Calculated properties

Q: What does r²SCAN+D3(BJ) give for a free-standing 2D crystal of Bi3Sb3S4Te5 in P1 (thickness of 2 layers)?
A: The calculated E_g (direct) is 0.588 eV.

Experimentally, bulk KO3I (P1) has an optical gap of 4.02 eV (single crystal, 298 K, optical absorption edge).
Task: estimate the hybrid DFT (HSE06) result for the (100) surface of KO3I in P21/m (8.3 Å thick film).
Answer: calculated E_g (direct) 4.777 eV

Task: estimate the DFT (r2SCAN) result for the (110) surface of GaNbO4 in I41md (7.0 Å film).
Answer: calculated E_g (direct) 3.446 eV

Q: What does DFT-LDA give for a free-standing 2D crystal of CdI2-type CaI2 (thickness of 2 layers)?
A: The calculated E_g (direct) is 4.094 eV.

Task: estimate the hybrid DFT (HSE06) result for Mg2CdZnO4 in Cm.
Answer: calculated E_g (direct) 2.769 eV

Task: estimate the HISS result for the (010) surface of Mg3Se2Te in Cc (13.0 Å thick film).
Answer: calculated E_g (direct) 3.789 eV

Q: What does BEEF-vdW give for the (001) surface of SnGeO4 in Pmmm (9.8 Å film)?
A: The calculated E_g (direct) is 1.083 eV.

Task: estimate the N12-SX result for the (110) surface of MgCuP in F-43m (10.2 Å thick film).
Answer: calculated E_g (direct) 1.168 eV

Measurements on MoTe2 (P63/mmc) find a smallest direct gap of 1.06 eV (roughly, as the A exciton's energy, at an unstated temperature, by spectroscopic ellipsometry, on exfoliated multilayer flakes).
Task: estimate the rVV10 result for a free-standing 2D crystal of MoTe2 in P-6m2 (number of layers: 1).
Answer: calculated E_g (direct) 1.032 eV

Experiment gives bulk CsPbCl2Br (alloy, Pnma) a band gap of 2.88 eV.
Q: What does hybrid DFT (HSE06) give for the (100) surface of CsPbCl2Br in P4/mbm (7.7 Å thick film)?
A: The calculated E_g (direct) is 3.629 eV.

Task: estimate the DFT (r2SCAN) result for the (11-20) surface of CsPbTlBr6 in P312 (11.3 Å thick film).
Answer: calculated E_g (direct) 1.882 eV

Task: estimate the GW (G0W0 from r²SCAN) result for the (111) surface of Mg2C in Fm-3m (15.7 Å thick film).
Answer: calculated E_g (direct) 1.708 eV

Q: What does DFT-LDA give for the (010) surface of MgPb2SSe2 in Imm2 (11.8 Å thick film)?
A: The calculated E_g (direct) is 1.150 eV.

Q: What does hybrid DFT (HSE06) give for the (100) surface of Pb4SnSe5 in Immm (4.3 Å thick film)?
A: The calculated E_g (direct) is 2.005 eV.

Task: estimate the hybrid DFT (HSE06) result for the (11-20) surface of K6O2Se in P-31m (6.9 Å thick film).
Answer: calculated E_g (direct) 1.688 eV

Experiment gives GaP0.2As0.8 (alloy, F-43m) a band gap of 1.67 eV (polycrystal, 1e+17 carriers per cm³, 300 K, direct, electroreflectance).
Task: estimate the hybrid DFT (HSE06) result for the (100) surface of ordered GaP0.2As0.8 in I-4m2 (4.0 Å thick film).
Answer: calculated E_g (direct) 2.269 eV

Task: estimate the HISS+SOC result for the (101) surface of Ca3W2N6 in I4/mmm (7.6 Å thick film).
Answer: calculated E_g (direct) 2.047 eV

Task: estimate the vdW-DF-C09 result for the (101) surface of scheelite SrWO4 in I41/a (4.9 Å film).
Answer: calculated E_g (direct) 5.138 eV

Task: estimate the TASK result for a free-standing 2D crystal of GaAl2Te3 in C2/m (thickness of 2 layers).
Answer: calculated E_g (direct) 2.524 eV

Task: estimate the hybrid DFT (HSE06) result for the (001) surface of Al2GeO5 in Cmcm (14.2 Å thick film).
Answer: calculated E_g (direct) 5.401 eV

Experiment gives bulk CdSe (zincblende, F-43m) a band gap of 1.67 eV.
Task: estimate the PBE0@PBE result for the (110) surface of zinc-blende CdSe (6.5 Å thick film).
Answer: calculated E_g (direct) 2.978 eV

Task: estimate the HISS result for LiBaInCl6 in P312.
Answer: calculated E_g (direct) 5.946 eV

Experimentally, bulk Cd2ZnSe3 (alloy, P63mc) has a band gap of 1.99 eV (295 K, photoluminescence).
Task: estimate the r²SCAN+rVV10 result for the (11-20) surface of Cd2ZnSe3 in P3m1 (8.4 Å thick film).
Answer: calculated E_g (direct) 1.921 eV

Q: What does PBEsol+D3(BJ) give for a (010) surface slab of Ga3PAs2 (approximately 10 Å in thickness, {10-10}-oriented with respect to the parent hexagonal axes)?
A: The calculated E_g (direct) is 1.194 eV.

Q: What does HISS give for the (010) surface of ordered Cd0.5Zn0.5S in Pmc21 (13.8 Å thick film)?
A: The calculated E_g (direct) is 3.253 eV.

Task: estimate the vdW-DF result for CaSn2S5 in P-1.
Answer: calculated E_g (direct) 0.897 eV

Task: estimate the rVV10 result for a free-standing 2D crystal of MgS2C2O6F6 in R-3 (number of layers: 1).
Answer: calculated E_g (direct) 6.723 eV

Task: estimate the HISS result for BaPdCl4 in Pbcn.
Answer: calculated E_g (direct) 4.019 eV

Task: estimate the HSE03 result for PdSe6I2 in P-1.
Answer: calculated E_g (direct) 1.432 eV

Task: estimate the hybrid DFT (HSE06) result for the (100) surface of ordered Hg0.2Zn0.8S0.6Se0.4 in Imm2 (7.9 Å thick film).
Answer: calculated E_g (direct) 2.473 eV

Task: estimate the HSEsol result for the (11-20) surface of ordered Sc0.25In0.25Al0.5N in P3m1 (6.6 Å thick film).
Answer: calculated E_g (direct) 2.641 eV

Task: estimate the BEEF-vdW result for KZnP in P63/mmc.
Answer: calculated E_g (direct) 0.966 eV